DFT results

r²SCAN gives WMo₂Mn (#44) a density of states within about 0.4 eV of the Fermi energy of 0.944 states/eV per atom and a highest zone-center phonon frequency of the computed cell of 262.4 cm^-1.
r2SCAN+SOC gives WVC2 (P31m) (on the lattice of WTiC2) a density of states within about 0.4 eV of the Fermi energy of 0.364 states/eV per atom.
PBEsol+U gives GdAg₂Si₂ (#139) a density of states within about 0.4 eV of the Fermi energy of 0.238 states/eV per atom and a maximum local spin moment of 6.911 Bohr magnetons.
optB88-vdW gives ordered Ga₀.₂₅Al₁.₇₅NAs (#160) a density of states within about 0.4 eV of the Fermi energy of 0.098 states/eV per atom.
optB88-vdW gives VFe₂ScN (#123) a density of states within about 0.4 eV of the Fermi energy of 1.116 states/eV per atom and a maximum local spin moment of 1.475 Bohr magnetons.
r²SCAN gives Mn₃AgN (#115) a density of states within about 0.4 eV of the Fermi energy of 0.510 states/eV per atom and a maximum local spin moment of 3.541 Bohr magnetons. Experimentally, Mn3AgN (Pm-3m) has an ordered moment of 3.1 μB (powder, for Mn, 4.2 K, neutron diffraction).
LDA gives Ni₃PdZn₄As₄ (#215) a density of states within about 0.4 eV of the Fermi energy of 0.338 states/eV per atom and a NiZnAs–PdZnAs mixing energy (F4̄3m endmembers as reference) of 1.320 meV/atom.
r²SCAN gives Ba2SnGe (C2) a density of states within about 0.4 eV of the Fermi energy of 0.399 states/eV per atom.
OFR2 gives CaCdCu₄O₆ (#25) ((100) biaxial strain, ε = +3%) a density of states within about 0.4 eV of the Fermi energy of 0.298 states/eV per atom.
rev-vdW-DF2 gives NbS (#63) a density of states within about 0.4 eV of the Fermi energy of 0.631 states/eV per atom.
GGA-PBEsol gives delta-Ni₂Al₃ a density of states within about 0.4 eV of the Fermi energy of 0.283 states/eV per atom and a highest zone-center phonon frequency of the computed cell of 383.6 cm^-1.
LDA gives ordered CuAl₀.₅Ga₁.₅O₄ (#166) a density of states within about 0.4 eV of the Fermi energy of 0.514 states/eV per atom, a degree of spin polarisation around EF of -58.71 % and a maximum local spin moment of 0.613 Bohr magnetons.
LAK predicts that HfRuSi (#62) (remark: doubtful: the average over energy may be far from the value at the Fermi level itself, and can even change the other way) has a density of states within about 0.4 eV of the Fermi energy of 0.315 states/eV per atom.
HSE predicts that Mg3Ni4Pd2Sb3 (Imm2) has a density of states within about 0.4 eV of the Fermi energy of 0.281 states/eV per atom and a MgPd₂Sb–MgNi₂Sb mixing energy (Fm3̄m endmembers as reference) of 23.50 meV/atom.
HSE predicts that ZrNbAl₄ (#216) has a density of states within about 0.4 eV of the Fermi energy of 0.365 states/eV per atom.
HSE06+D3(BJ) gives HfZrPt2Se4Te4 (Cm) a density of states within about 0.4 eV of the Fermi energy of 0.150 states/eV per atom and a HfPtSe₂Te₂–ZrPtSe₂Te₂ mixing energy (P3m1 endmembers as reference) of 0.073 meV/atom.
GGA-PBEsol predicts that ordered La₃SbSe₁.₅S₀.₅ (#5) has a density of states within about 0.4 eV of the Fermi energy of 0.524 states/eV per atom, a Hill shear modulus of 35.75 GPa, an E_VRH of 91.66 GPa, a VRH Poisson's ratio of 0.282, a polycrystalline longitudinal elastic wave velocity vl of 4.276 km/s and a S-wave velocity of the polycrystalline material of 2.356 km/s.
HSEsol gives ordered Mg₂.₅Cd₀.₅Pt₂Au (#139) a density of states within about 0.4 eV of the Fermi energy of 0.206 states/eV per atom.
MS-B86bl gives CrAu₂ (#69) a density of states within about 0.4 eV of the Fermi energy of 0.467 states/eV per atom and a maximum local spin moment of 3.600 Bohr magnetons.
GGA-PBEsol predicts that WNb₂C₂Si (#194) has a density of states within about 0.4 eV of the Fermi energy of 0.540 states/eV per atom, a Hill shear modulus of 116.5 GPa, an E_VRH of 303.6 GPa, a C11 of 379.1 GPa, a C12 of 192.1 GPa and a C13 of 204.0 GPa.
SCAN gives ordered Sn₀.₁Ge₀.₉ (#44) a density of states within about 0.4 eV of the Fermi energy of 0.038 states/eV per atom.
GGA-PBEsol gives Sr₃Ag₂Sn₂P₄ (#164) (in the Sr₃Ag₂Zn₂P₄ lattice) a density of states within about 0.4 eV of the Fermi energy of 0.200 states/eV per atom.
rVV10 gives Hg₃Sb₂AsP₃ (#8) a density of states within about 0.4 eV of the Fermi energy of 0.111 states/eV per atom, a highest zone-center phonon frequency of the computed cell of 355.7 cm^-1 and a HgAsP–HgSbP mixing energy (R3m endmembers as reference) of 3.389 meV/atom.
GGA-PBEsol gives Mg₂HgO₃ (#129) a density of states within about 0.4 eV of the Fermi energy of 0.071 states/eV per atom.
LDA predicts that Sc₂Cu₃RhSi₄ (#21) has a density of states within about 0.4 eV of the Fermi energy of 0.443 states/eV per atom.
LDA+SOC predicts that Cd₃FeCu₂O₆ (#12) has a density of states within about 0.4 eV of the Fermi energy of 0.312 states/eV per atom, a maximum local spin moment of 2.614 Bohr magnetons and a largest orbital moment magnitude on any atom of 0.083 Bohr magnetons.
r²SCAN predicts that L12 CrNi3 (Pm-3m) has a density of states within about 0.4 eV of the Fermi energy of 1.161 states/eV per atom, a degree of spin polarisation around EF of 63.97 %, a highest zone-center phonon frequency of the computed cell of 301.9 cm^-1 and a maximum local spin moment of 2.664 Bohr magnetons.
r²SCAN gives MgScB₄ (#51) (2/2 SL) a density of states within about 0.4 eV of the Fermi energy of 0.164 states/eV per atom.
GGA-PBEsol gives Sn₂Ge₄Si₃C₃ (#1) (remark: doubtful: it relaxed to a cell whose proportions differ from the given one's by over 8%) a density of states within about 0.4 eV of the Fermi energy of 0.164 states/eV per atom, a Hill shear modulus of 48.05 GPa, an E_VRH of 122.3 GPa, a highest zone-center phonon frequency of the computed cell of 601.0 cm^-1, a Ge₂SiC–Sn₂SiC mixing energy (R3m endmembers as reference) of 17.22 meV/atom and a VRH Poisson's ratio of 0.273.
r²SCAN gives ordered Ca₀.₅Sr₀.₅F (#12) a density of states within about 0.4 eV of the Fermi energy of 0.432 states/eV per atom and a highest zone-center phonon frequency of the computed cell of 296.1 cm^-1.
LAK gives FeSn₂ (#123) a density of states within about 0.4 eV of the Fermi energy of 0.284 states/eV per atom, a degree of spin polarisation around EF of 17.80 % and a maximum local spin moment of 2.445 Bohr magnetons. Experiment gives FeSn2 (C16 (CuAl2 type), I4/mcm) an ordered moment of 1.64 μB (for Fe, 5 K).
MS1 predicts that InAs (#194) has a density of states within about 0.4 eV of the Fermi energy of 0.413 states/eV per atom.